Simulation summary

Crystal & Symmetry & System & Functional & Calculated smallest direct gap [eV] & experiment \\
\hline
tetragonal perovskite SrHfO$_{3}$ & - & (001) in-plane biaxial strain of -2.4% & HSE06@PBE & 5.932 & SrHfO3 (Pnma): band gap = 6.1 eV (film, spectroscopic ellipsometry) \\
Mg2GeSnO6 & Cc & +1% biaxial strain in the (100) plane & hybrid DFT (HSE06) & 3.972 & - \\
Cs2SnGeBr6 & P4/mmm & on the lattice of Cs2SnGeI6 & PBEsol0 & 2.252 & unstrained Cs2SnGeBr6 (alloy, Pm-3m): band gap = 1.9 eV (diffuse reflectance) \\
Ga2SeS & P-6m2 & - & PBE+D3(BJ) & 1.034 & - \\
SrSnZr$_{2}$O$_{6}$ & #25 & - & HSE06@PBE & 4.227 & - \\
HfZrN$_{2}$F$_{2}$ & #115 & - & hybrid DFT (HSE06) & 5.133 & - \\
ScYAl$_{2}$O$_{6}$ & #164 & - & GW (G0W0@PBEsol) & 6.189 & - \\
CaAg$_{2}$GeO$_{4}$ & #121 & [100] axis strained uniaxially by +2.4% & DFT (r2SCAN) & 0.724 & - \\
Li$_{3}$AuO$_{3}$ & #136 & - & hybrid DFT (HSE06) & 3.716 & - \\
Ge$_{2}$Si & #119 & - & DFT (r2SCAN) & 0.723 & - \\
GeSb$_{2}$Se$_{4}$ & - & isolated sheet, in-plane uniaxial ε = +2%, ⊥ shortest lattice translation & DFT (r2SCAN) & 0.442 & - \\
Ca$_{2}$SbTaO$_{6}$ & #87 & - & DFT (PBE) & 1.722 & - \\
AlN & #194 & - & DFT (LDA) & 2.666 & AlN (F-43m): smallest direct gap = 5.93 eV (film, spectroscopic ellipsometry) \\
Ruddlesden-Popper Sr2ZrO4 & I4/mmm & - & DFT (PBEsol) & 3.257 & - \\
diamond (C) & - & - & DFT (LDA) & 5.627 & smallest direct gap = 7.12 eV (diamond, onset of direct absorption, natural diamond, optical absorption) \\
Bi2Te2Se & R-3m & -4.5% biaxial strain in the (0001) plane, other dimensions held & hybrid DFT (HSE06) & 0.534 & Bi2Te2Se (R-3m): band gap = 0.3 eV (n-type) \\
PbHgS$_{2}$ & #160 & - & GW (G0W0@PBE) & 1.286 & - \\
HfNiGe & F-43m & - & DFT (PBEsol) & 1.200 & - \\
MgZnHgTe$_{3}$ & #44 & - & DFT (PBEsol) & 0.727 & - \\
CdZnIn4O8 & F-43m & +2% biaxial strain in the (110) plane & HSE06@PBE & 2.548 & - \\
ordered Cs$_{0.5}$Li$_{1.5}$S & #164 & +2% equibiaxial strain in (0001), other strain components zero & GW (G0W0@LDA) & 4.619 & - \\
Pb$_{3}$ZrTi$_{2}$O$_{9}$ & #6 & - & DFT (PBE) & 2.304 & - \\
alpha-Ge$_{3}$N$_{4}$ & - & - & hybrid DFT (HSE06) & 3.837 & - \\
Y$_{3}$BiO$_{4}$Se$_{2}$ & #38 & - & DFT (r2SCAN) & 2.556 & - \\